crystal	space group	case	functional	remark	result	observed
rutile titanium(IV) oxide	-	-	DFT (r2SCAN)	-	elastic constant C33 516.9 GPa; elastic constant C44 128.0 GPa; Poisson's ratio (Hill average) 0.282	C33 = 484 GPa (rutile, single crystal, 298 K, adiabatic), C44 = 124.43 GPa (rutile, single crystal, 298 K), Poisson's ratio = 0.28 (296 K, purity 99.6%, sample density 4.01 g/cm3)
YAlBN3	P3m1	-	HSEsol	-	computed band gap 2.68 eV	-
In4Ga2As3Sb3	Amm2	under +4.5% shear between [100] and [010]	DFT (PBEsol)	-	mean distance to the nearest neighbour 2.740 Å; shortest distance from Ga to its first shell of neighbours 2.601 Å; longest distance from Ga to its first shell of neighbours 2.929 Å	-
B4 zinc monoxide	-	-	PBE+D3	without LO-TO splitting	highest zone-center phonon 528 cm-1	highest zone-centre phonon = 551.7 cm⁻¹ (single crystal, 10 K, inelastic neutron scattering)